Computed values

compound & symmetry & system & method & remark & result & observed \\
\hline
tetragonal PdCuIn$_4$ & I422, tetragonal & - & PBE & - & density of states within about 0.4 eV of the Fermi level 0.410 states/eV per atom & - \\
In3Al2As2Sb3 & Imm2 & (100) surface, 4.4 Å film & PBE & - & surface energy 0.37 J/m2 & - \\
PbFCl-type SrFBr & - & (100) facet, 10.4-Å-thick slab & PBE0@PBE & - & calculated smallest direct gap 6.004 eV & - \\
1T-TiSe$_2$ & - & - & rSCAN & doubtful: it includes the strain energy of another functional's geometry & formation energy -1.30 eV/atom & - \\
Ta & Im-3m & (001) surface, 14.8 Å film & PET-OMat-S (machine-learned potential) & - & surface energy 2.50 J/m2 & Ta (bcc, Im-3m): mean surface energy = 2.8 J/m² \\
Ti2MnOs & Fm-3m & - & PBEsol & - & density of states within about 0.4 eV of the Fermi level 0.703 states/eV per atom & - \\
trigonal In$_3$NAsSb & P3m1, trigonal & - & LDA & - & density of states within about 0.4 eV of the Fermi level 0.191 states/eV per atom & - \\
cubic Co$_3$NiFe$_8$ & Pm-3m, cubic & indium-on-iron substitution (InFe), site fraction 1/16 & PBEsol & - & substitution energy -0.41 eV & - \\
rhombohedral GeSb$_2$STe$_3$ & R3m, rhombohedral & isolated sheet, thickness 1 layer & rev-vdW-DF2 & doubtful & electron affinity 5.11 eV & - \\
monoclinic ordered PbSi$_{0.5}$Ge$_{0.5}$O$_4$ & Pm, monoclinic & - & AM05 & - & volume 11.6 Å³/atom & - \\
InSb & - & thin (110)-oriented layer, ~12 Å thick & PBEsol & - & electron affinity 3.98 eV & - \\
orthorhombic ZrGe$_3$Si$_2$N$_8$ & Imm2, orthorhombic & gallium-on-germanium substitution (GaGe) (6-fold site), site fraction 1/6 & PBE & doubtful: the moment doesn't fit the electron count, so bands are partly filled on this k-mesh & net spin moment of the cell 0.839 μB; largest spin moment on one atom 0.119 μB & - \\
3R-GaSe & - & isolated sheet, 2L & r²SCAN+D3(BJ) & - & ionization potential 5.76 eV & GaSe (P-6m2): ionisation energy = 5.4 eV (ultraviolet photoemission in ultrahigh vacuum) \\
trigonal SnSi$_2$Ge$_3$ & P3m1, trigonal & (11-20) facet, 4.1 Å film with H-terminated surfaces & PBEsol & - & ionization potential 4.95 eV & - \\
Sc$_2$Pt$_3$Si$_2$ & - & thin (010)-oriented layer, ca. 9 Å thick, outermost scandium exchanged for zirconium & PBEsol & - & mean distance to the nearest neighbour 2.542 Å; height between the outermost atoms 7.300 Å; distance from a replaced site to the nearest atom of the rest of the film 2.760 Å & - \\
monoclinic Al$_2$In$_2$BP$_5$ & Cm, monoclinic & - & r²SCAN & - & volume 20.3 Å³/atom & - \\